Simulation summary

| Crystal | Space group | Functional | Result | lab value |
|---|---|---|---|---|
| ordered Sc0.5In0.5N | Cm, No. 8 | PET-OMAD-S (machine-learned potential) | shear modulus (Hill average) 109.2 GPa; Young's modulus (Hill average) 272.7 GPa | - |
| GaSc3Ge | Pm-3m, No. 221 | rev-vdW-DF2 | shear modulus (Hill average) 35.58 GPa; Young's modulus (Hill average) 88.62 GPa; elastic constant C11 168.1 GPa; elastic constant C12 2.97 GPa; elastic constant C44 18.62 GPa; Poisson's ratio (Hill average) 0.245 | - |
| rutile TiO2 | P42/mnm | GGA-PBEsol | shear modulus (Hill average) 110.5 GPa; Young's modulus (Hill average) 285.6 GPa; elastic constant C11 278.0 GPa; elastic constant C12 199.2 GPa; elastic constant C13 163.3 GPa | shear modulus = 111 GPa (rutile), Young's modulus = 282 GPa (rutile, polycrystal, 298 K), C11 = 269 GPa, C12 = 176 GPa (rutile, single crystal, 293 K), C13 = 149 GPa (rutile, single crystal, 293 K) |
| antifluorite dicalcium germanide | - | PET-OMat-S (machine-learned potential) | shear modulus (Hill average) 22.06 GPa; Young's modulus (Hill average) 54.10 GPa; elastic constant C11 73.93 GPa; elastic constant C12 12.42 GPa; elastic constant C44 17.62 GPa; Poisson's ratio (Hill average) 0.226 | - |